Computed values

CdCr3O6 (space group R3) was studied in r2SCAN meta-GGA, where its volume equals 10 Å³/atom. Within DFT (PBE), CsFeCrO₄ (space group P31c, #159) is found to have a volume of 19 Å³/atom. Within r2SCAN+rVV10, KAgSe (space group P4/nmm, #129) is found to have a volume of 25 Å³/atom. Experimentally, it has a volume of 25.84 Å³/atom (diffraction). Within r2SCAN meta-GGA, V₅O₄(PO₄)₂ (space group P-1, #2) is found to have a volume of 10 Å³/atom.